With PBEsol, we obtain for AlB2-type CrB₂ (remark: doubtful) a Voigt–Reuss–Hill shear modulus of 141.3 GPa, an E_Hill of 357.1 GPa, a single-crystal elastic constant C13 of 212.6 GPa, a single-crystal elastic constant C33 of 213.4 GPa, a Poisson's ratio (Hill) of 0.264 and a longitudinal sound speed in the polycrystalline material of 8.943 km/s. When CrB2 (P6/mmm) is measured, the shear modulus is 175 GPa (single crystal, 300 K, rectangular parallelepiped resonance), the Young's modulus is 540 GPa, the C13 is 119.7 GPa (single crystal, 300 K, rectangular parallelepiped resonance), the C33 is 343.3 GPa (single crystal, 300 K, rectangular parallelepiped resonance) and the Poisson's ratio is 0.206 (single crystal, 300 K, rectangular parallelepiped resonance).

With PET-OMat-S (machine-learned potential), we obtain for Mg₃InTe₄ (Cmmm) a Voigt–Reuss–Hill shear modulus of 25.33 GPa, an E_Hill of 63.66 GPa, a Poisson's ratio (Hill) of 0.257, a longitudinal sound speed in the polycrystalline material of 3.861 km/s, a transverse wave speed cT in a polycrystalline solid of 2.208 km/s and a ΘD (elastic) of 240.8 K.

With PET-OMat-S (machine-learned potential), we obtain for Ag₂NiSn (P4/nmm) a Voigt–Reuss–Hill shear modulus of 17.93 GPa, an E_Hill of 50.45 GPa, a single-crystal elastic constant C11 of 133.8 GPa, a single-crystal elastic constant C12 of 55.74 GPa, a single-crystal elastic constant C13 of 87.97 GPa and a single-crystal elastic constant C33 of 90.14 GPa.

Calculations on Na₂MgSnS₄ (I4̄2m) with r²SCAN yield a Voigt–Reuss–Hill shear modulus of 12.01 GPa, an E_Hill of 32.07 GPa, a single-crystal elastic constant C11 of 41.20 GPa, a single-crystal elastic constant C12 of 31.96 GPa and a single-crystal elastic constant C13 of 9.62 GPa.

Calculations on KBiHf₂O₆ (Amm2) with PET-OMat-S (machine-learned potential) yield a Voigt–Reuss–Hill shear modulus of 70.36 GPa, an E_Hill of 180.1 GPa, a Poisson's ratio (Hill) of 0.280, a longitudinal sound speed in the polycrystalline material of 5.331 km/s, a transverse wave speed cT in a polycrystalline solid of 2.949 km/s and a ΘD (elastic) of 402.2 K.

With PET-OMat-S (machine-learned potential), we obtain for CoPt₂Ni₅ (Cmmm) a Voigt–Reuss–Hill shear modulus of 87.61 GPa, an E_Hill of 228.3 GPa, a Poisson's ratio (Hill) of 0.303, a longitudinal sound speed in the polycrystalline material of 4.934 km/s, a transverse wave speed cT in a polycrystalline solid of 2.624 km/s and a ΘD (elastic) of 380.1 K.

Calculations on CrFe₂Al (F4̄3m) with SevenNet-0 (machine-learned potential) yield a Voigt–Reuss–Hill shear modulus of 23.94 GPa, an E_Hill of 67.65 GPa, a single-crystal elastic constant C11 of 142.6 GPa, a single-crystal elastic constant C12 of 122.9 GPa, a single-crystal elastic constant C44 of 42.76 GPa and a Poisson's ratio (Hill) of 0.413.

Calculations on TiCoFe₄ (F4̄3m) with PET-OMat-S (machine-learned potential) yield a Voigt–Reuss–Hill shear modulus of 78.88 GPa, an E_Hill of 203.4 GPa, a single-crystal elastic constant C11 of 243.4 GPa, a single-crystal elastic constant C12 of 120.0 GPa, a single-crystal elastic constant C44 of 93.00 GPa and a Poisson's ratio (Hill) of 0.290.

Calculations on B2 TiCo (Pm3̄m) with LDA (remark: doubtful) yield a Voigt–Reuss–Hill shear modulus of 39.28 GPa, an E_Hill of 111.0 GPa, a single-crystal elastic constant C11 of 240.4 GPa, a single-crystal elastic constant C12 of 201.0 GPa, a single-crystal elastic constant C44 of 62.15 GPa and a Poisson's ratio (Hill) of 0.414. Measurements on it find a shear modulus of 54 GPa, a Young's modulus of 143 GPa, a C11 of 203 GPa (rectangular parallelepiped resonance), a C12 of 129 GPa (rectangular parallelepiped resonance) and a C44 of 68 GPa (rectangular parallelepiped resonance).

With PET-OMAD-S (machine-learned potential), we obtain for YZn₂Ga (Cmcm) a Voigt–Reuss–Hill shear modulus of 51.53 GPa, an E_Hill of 127.0 GPa, a Poisson's ratio (Hill) of 0.232, a longitudinal sound speed in the polycrystalline material of 4.661 km/s, a transverse wave speed cT in a polycrystalline solid of 2.753 km/s and a ΘD (elastic) of 348.6 K.

With PET-MAD-S 1.6+D3(BJ) (machine-learned potential), we obtain for Zr₂S₃Se (C2/m) a Voigt–Reuss–Hill shear modulus of 18.87 GPa, an E_Hill of 47.94 GPa and a Poisson's ratio (Hill) of 0.270.

With PET-OMat-S (machine-learned potential), we obtain for Sr₂TiRuO₆ (Fm3̄m) a Voigt–Reuss–Hill shear modulus of 92.90 GPa, an E_Hill of 236.7 GPa, a single-crystal elastic constant C11 of 314.2 GPa, a single-crystal elastic constant C12 of 104.5 GPa, a single-crystal elastic constant C44 of 85.68 GPa and a Poisson's ratio (Hill) of 0.274.